Computed values

Within LDA, rhombohedral Sc2In2AlN5 (#160) is found to have a calculated band gap of 0.87 eV.
tetragonal Sr2NbPbO6 (#123) was studied in PBEsol (remark: doubtful: it includes the strain energy of another functional's geometry), where its ΔEf equals -2.31 eV per atom.
Within SevenNet-l3i5 (machine-learned potential), cubic Mn2Ta2O7 (#227) (+1.6% biaxial strain in the (001) plane) (remark: not the ground state) is found to have a cell volume per atom of 12.9 Å3/atom.
monoclinic Sn2GeSiO8 (#6) (+1.5% biaxial strain in the (001) plane) was studied in PBE+D3(BJ), where its effective mass of electrons equals 0.19 m0.
monoclinic CsKGe2Br6 (#6) (on the lattice of CsRbGe2Br6) was studied in PBE0@PBE, where its calculated minimum direct band gap equals 4.861 eV.
trigonal CoPdPt (#156) (on the lattice of CoPdNi) was studied in r2SCAN, where its mean density of states in a window of roughly ±0.2 eV centred on EF equals 0.825 states/eV per atom, its average vF equals 4.660 10⁵ m/s, its spin polarization around the Fermi energy equals -65.46 % and its maximum atom-resolved spin moment equals 2.094 Bohr magnetons.
cubic NaNbO3 (#221) was studied in PBE+SOC, where its effective mass of electrons equals 0.40 m0.
tetragonal Ba2ZrTiO6 (#99) (started as Cm) was studied in PBE, where its mean electronic dielectric constant ε∞ equals 5.250, its orientationally averaged refractive index in the long-wavelength limit equals 2.291 and its birefringence Δn (ne − no) equals -0.103.
trigonal In2NP (#156) was studied in PBE+D3(BJ) (remark: doubtful: it includes the strain energy of another functional's geometry), where its ΔEf equals 0.07 eV per atom.
cubic SnN (#225) was studied in PBEsol, where its C44 equals 51.36 GPa.
tetragonal Ba2SnTiO6 (#99) (started as P4mm) was studied in rigid-ion Morse (force field) (remark: doubtful), where its cell volume per atom equals 13.4 Å3/atom.
cubic PbTi2SnO6 (#225) was studied in SevenNet-0 (machine-learned potential) (remark: without LO-TO splitting), where its highest phonon wavenumber at q = 0 (without LO–TO splitting) equals 786 cm⁻¹.
trigonal Hf2SnO6 (#164) was studied in PW91, where its effective mass of electrons equals 0.62 m0.
Cd2SeTe (P3m1) (+1.6% biaxial strain in the (0001) plane) was studied in PET-OMAD-S+D3(BJ) (machine-learned potential), where its E_strain equals 3.639 meV atom⁻¹ and its mean in-plane normal stress in the tension-positive convention equals 1.197 GPa.
hexagonal Mn6IrNi (#187) was studied in MACE-MPA-0 (machine-learned potential), where its cell volume per atom equals 11.5 Å3/atom.
Experiment gives InSb (F-43m) a band gap of 0.18 eV (sphalerite, at Γ). InSb was studied in r2SCAN, where its calculated band gap equals 0.00 eV.
hexagonal Li2AuP (#194) was studied in PBEsol (remark: without LO-TO splitting), where its highest phonon wavenumber at q = 0 (without LO–TO splitting) equals 438 cm⁻¹.
rhombohedral MnSnO3 (#148) (on the lattice of MnGeO3) was studied in PBE+U, where its maximum atom-resolved spin moment equals 4.599 Bohr magnetons.
tetragonal Ag2GaAlS4 (#82) (+2.4% biaxial strain in the (001) plane, other dimensions held) was studied in PET-OMAD-S (machine-learned potential), where its E_strain equals 10.79 meV atom⁻¹ and its mean in-plane normal stress in the tension-positive convention equals 3.232 GPa.
tetragonal BiAlSb2 (#115) was studied in PBE, where its lowest zone-center optical phonon frequency (negative if imaginary) equals 39.03 cm⁻¹.
Within PBEsol, monoclinic Ge3Si3N8 (#6) (-2% biaxial strain in the (010) plane) is found to have a calculated minimum direct band gap of 3.639 eV.
ZnHfO3 (R3c) (-2% biaxial strain in the (11-20) plane) was studied in PBE, where its effective mass of electrons equals 0.40 m0.
Within PBE, orthorhombic Hf3VFe2Si6 (#71) is found to have a magnetic moment of 0.14 Bohr magnetons per atom.
tetragonal SnGeSi14 (#111) was studied in optB86b-vdW, where its effective mass of electrons equals 0.27 m0.
trigonal GaAlSb2 (#156) was studied in PET-MAD-S 1.6 (machine-learned potential), where its cell volume per atom equals 29.2 Å3/atom.
monoclinic NbTiCN (#8) was studied in optB86b-vdW, where its mean density of states in a window of roughly ±0.4 eV centred on EF equals 0.353 states/eV per atom.
SnGe2SeTe2 (P-3m1) was studied in PET-OMat-S (machine-learned potential), where its lowest zone-center optical phonon frequency (negative if imaginary) equals -85.00 cm⁻¹.
A two-dimensional crystal of MgSnS2 was studied in PBE+SOC (remark: doubtful: it includes the strain energy of another functional's geometry), where its ΔEf equals -0.70 eV per atom.
Within PBE, BaAlSiH (P3m1) (-0.8% biaxial strain in the (0001) plane) is found to have a mean in-plane normal stress in the tension-positive convention of -1.161 GPa.
Measurements on Nb5N6 (P63/mcm) find a volume of 11.02 Å³/atom (diffraction). Within PBE, Nb5N6 (P63/mcm) is found to have a cell volume per atom of 11.2 Å3/atom.
Within PET-OMAD-S (machine-learned potential), tetragonal Cu2PbGeSe4 (#82) (remark: without LO-TO splitting) is found to have a highest phonon wavenumber at q = 0 (without LO–TO splitting) of 233 cm⁻¹.
rhombohedral CoNiSi4 (#166) (+1% biaxial strain in the (0001) plane) was studied in vdW-DF-cx, where its cell volume per atom equals 13.1 Å3/atom.